CsCl-type LiTl(110) surface, d_slab = 16.9 Å; r²SCAN (remark: doubtful); surface energy γ: 0.46 J/m²
orthorhombic AuLa2Rh2 [#65], neutral La monovacancy, 25-atom cell, chemical potentials of the pure elements; PET-OMAD-S (machine-learned potential); defect formation enthalpy ΔHf: 4.15 eV
cubic PdPtScZr(110) surface [#216], d_slab = 7.0 Å; WC (remark: doubtful: it includes the strain energy of another functional's geometry); surface energy γ: 1.51 J/m²
rhombohedral Al2AsIn4P3Sb2 [#146]; PET-OMAD-S (machine-learned potential); GH: 25.14 GPa; VRH Young's modulus: 65.57 GPa; elastic stiffness c11: 88.71 GPa; elastic stiffness c12: 41.07 GPa; elastic stiffness c13: 33.19 GPa; elastic stiffness c33: 110.0 GPa
hexagonal Cu2In3Y3(10-10) surface [#189], d_slab = 12.9 Å; DFT-LDA; vacuum work function: 3.66 eV
tetragonal Ag3Ti4 [#139]; r2SCAN+SOC; density of states within about 0.4 eV of the Fermi energy: 0.602 states/eV per atom
monoclinic Ge3O8Zr [#3]; HSE; CBM effective mass: 0.38 m_0
tetragonal AlGe4La2Ni3 [#115], Ga dopant on a Ge site (site 1 of 3), x_Ga = 12.5%; HSE; density of states within about 0.4 eV of the Fermi energy: 0.315 states/eV per atom
orthorhombic BiCuZn [#63], 2D slab, 1 ML; DFT-LDA (remark: doubtful); vacuum work function: 4.14 eV
PbN3Cl [P21/m], O substituting for Cl, 1 in 6; HSE (remark: doubtful: the run may have ended in a false, metastable or unconverged electronic or spin state); computed largest gap near EF: 3.633 eV; computed HOMO-LUMO gap: 0.000 eV
Ta8PdPt [P-1]; revTPSS (remark: doubtful: it includes the strain energy of another functional's geometry); mixing energy relative to Ta4Pt and Ta4Pd in the I4/m structure: -1.587 meV/atom
tetragonal Ru4Ta5W(110) surface [#123], d_slab = 9.0 Å; r²SCAN; vacuum work function: 4.64 eV
tetragonal HfNbTa(100) surface [#107], d_slab = 8.4 Å; GGA-PBEsol; vacuum work function: 3.53 eV
monoclinic Al5As2P2Sb(010) surface [#8], d_slab = 6.0 Å; r²SCAN; surface energy γ: 0.88 J/m²
orthorhombic CuK2NbSe4 [#70]; r²SCAN; lattice constant a: 5.731 angstrom; b lattice parameter: 13.64 angstrom; length of lattice vector c: 24.15 angstrom; density ρ: 3.875 g/cm^3; mean nearest-neighbour distance: 2.687 angstrom; separation of the closest pair of atoms: 2.413 angstrom [experimental value: a = 5.745, b = 13.444, c = 23.907 Å (on the paper's own axes)]
orthorhombic AlGa5P5Sb [#25]; DFT-LDA; GH: 49.59 GPa; VRH Young's modulus: 123.9 GPa; Poisson's ratio (Hill): 0.249; hardness (Vickers, empirical estimate): 7.488 GPa
tetragonal AsBaGaRh2 [#107]; SevenNet-0 (machine-learned potential) (remark: without LO-TO splitting); ω_max(Γ): 224 cm-1
monoclinic CuLa3O6 [#10]; GGA-PBEsol; lowest optical phonon frequency at Γ (imaginary shown as negative): 86.75 cm-1
trigonal CdMgS6Zn4 [#156]; B3LYP; computed largest gap near EF: 3.175 eV; computed HOMO-LUMO gap: 3.175 eV
tetragonal GaZn2 [#139], neutral interstitial N, Ga-rich limit, 27-atom supercell; GGA-PBEsol; defect formation enthalpy ΔHf: 1.77 eV
Ag3Pt2, (110)-oriented slab, thickness ≈ 9 Å, indexed as {210} in the underlying cubic cell, Li substituted for the outermost Ag; GGA-PBEsol; vacuum work function: 4.29 eV
Nb2NiS4Se2, Sb dopant on a S site (next to 3 Nb) in a sheet, 1/12 substitution; HSE; density of states within about 0.4 eV of the Fermi energy: 0.177 states/eV per atom
monoclinic Cd2Hg4MgTe7 [#8], Se dopant on a Te site (next to 3 Cd and 1 Hg), 1/21 substitution; HSE (remark: doubtful: it includes the strain energy of another functional's geometry); substitutional energy: -0.20 eV
cubic AsNaSr [#216]; MACE-MPA-0 (machine-learned potential); lowest optical phonon frequency at Γ (imaginary shown as negative): 140.4 cm-1